First-principles data

r²SCAN+rVV10, quasi-harmonic to first order run on CuKTe [P6_3/mmc, #194] finished: mean linear thermal expansion at 300 K by r2SCAN = 20.8 10⁻⁶/K, mean Grüneisen parameter at 300 K by r2SCAN = 1.30, thermal pressure coefficient at 300 K by r2SCAN = 1.86 MPa/K
r²SCAN+rVV10 run on hydrogen iodide [C2/c, #15] finished: calculated band gap = 3.52 eV
DFT (r2SCAN) run on Ruddlesden-Popper distrontium titanate finished: electronic permittivity = 4.55, lowest optical vibration at Γ = 117 cm⁻¹, highest vibration at Γ, with the longitudinal shift = 727 cm⁻¹, mean frequency of the polar vibrations = 147 cm⁻¹ [experimental value: electronic permittivity = 4.5 (powder, infrared reflectivity fit)]
DFT (r2SCAN) run on Zn2NaKAs2 [P-3m1, #164] finished: magnetic moment = 0.00 μB/atom
r²SCAN, from the optical spectrum run on LiMg2Ge [Fm-3m] finished: plasma energy of the free electrons = 6.65 eV
full matrix elements in PBEsol, on HSE06's bands run on ordered Na0.5Li0.5O [P6_3/mmc, #194], carriers: electrons finished: electron mobility from full matrix elements = 47 cm²/(V s)
r²SCAN+rVV10 run on CaPtP [P63/mmc] finished: magnetic moment = 0.00 μB/atom
DFT (r2SCAN) run on potassium zirconium fluoride [C2/c, #15] finished: formation energy = -3.70 eV/atom
r²SCAN+U fit to orders, Monte Carlo run on Tl2NiMnO6 [R3], transition: Curie finished: Curie temperature by the fit to orders = 144 K
r²SCAN, from the Fermi surface run on HfLiSiAs [P4/nmm, #129] finished: mean plasma frequency = 3.64 eV
DFT (PBEsol) run on Al2Pt5Sc [I4/mmm, #139] finished: resistivity at 300 K = 12.0 μΩ cm
r²SCAN+rVV10 run on Sc2SrTe4 [P2/c, #13] finished: formation energy = -1.59 eV/atom